Calculated properties

| Formula | Symmetry | Case | Theory | Remark | Work function [eV] | observed |
|---|---|---|---|---|---|---|
| Hf₃S₄Se₂ | - | P replacing S (PS) (site 3 of 4) in a sheet, 1 of 12 replaced | WC | doubtful | 6.13 | - |
| MnCoF₄ | - | (100) slab, thickness ≈ 10 Å, indexed as {110} in the underlying tetragonal cell, Br substituted for the outermost F | GGA-PBEsol | - | 5.31 | - |
| hexagonal FeCo₃ (11-20) surface | P-6m2, no. 187 | 7.4 Å slab | r²SCAN | - | 4.35 | - |
| Au3In | Pmmn | (100) surface, 7.1 Å film | GGA-PBE | - | 4.65 | - |
| tetragonal CuSnO₂ | P4mm, no. 99 | free-standing 2D crystal, 3-layer-thick film | PBE+D3(BJ) | doubtful | 5.06 | - |
| TaNbP4 | Cm | (010) surface, 9.7 Å film | GGA-PBE | - | 4.32 | - |
| orthorhombic ordered W₀.₅Mo₀.₅ (010) surface | Cmme, no. 67 | 8.9 Å slab | GGA-PBE | - | 4.66 | - |
| PtSeTe | - | neutral vacant Te site (VTe) (site 1 of 3) in a sheet, supercell of 36 atoms | GGA-PBE | - | 4.99 | - |
| NiAgCu2Al2 | P4mm | (110) surface, 8.6 Å film | AM05 | - | 4.55 | - |
| AgInBi | Imm2 | (100) surface, 6.4 Å film | GGA-PBEsol | - | 3.91 | - |
| tetragonal TiNbN₂ (001) surface | I4₁/amd, no. 141 | 10.7 Å slab | GGA-PBEsol | - | 3.11 | - |
| alpha-Hf (10-10) surface | - | 8.2 Å slab | revPBE | - | 3.75 | Hf (hcp, P63/mmc): work function = 3.9 eV (photoemission) |
| β1-NiZn (110) surface | P4/mmm, no. 123 | 3.8 Å slab | r²SCAN | - | 4.46 | - |
| FeB | - | (001) film, about 7 Å thick, with Al for the outermost B | RPBE | - | 3.88 | - |
| FeSe | P4/nmm | sheet, 4 layers | LDA | doubtful | 4.60 | FeSe (P4/nmm): work function = 5.05 eV (on the (001) face, by laser photoemission, on a cleaved crystal) |
| W2Mo3 | Fmmm | (010) surface, 6.7 Å film | GGA-PBEsol | - | 4.88 | - |
| orthorhombic VOClBr | Imm2, no. 44 | free-standing 2D crystal, 1 monolayer | vdW-DF-C09 | doubtful | 5.54 | - |
| hexagonal Pt₂Si₃ (0001) surface | P6₃/mmc, no. 194 | 12.0 Å slab | PW91 | - | 4.34 | - |
| hexagonal close-packed Pd (0001) surface | - | 9.3 Å slab | GGA-PBEsol | - | 5.39 | Pd (Fm-3m): work function = 5.12 eV (given as chemical potential of solid metal) |
| orthorhombic MgMn₂Ir (100) surface | Ama2, no. 40 | 4.5 Å slab | GGA-PBE | not the ground state | 4.05 | - |
| MnP-type WP (001) surface | - | 9.3 Å slab | GGA-PBE | - | 4.95 | - |
| monoclinic PtCu₃ (100) surface | P2/m, no. 10 | 8.4 Å slab | GGA-PBEsol | - | 4.79 | - |
| SrPtGe3 | I4mm | (100) surface, 6.7 Å film | LDA | - | 4.20 | - |
| alpha-Sn (111) surface | Fd-3m, no. 227 | 15.1 Å thick hydrogen-passivated film | GGA-PBEsol | - | 4.50 | - |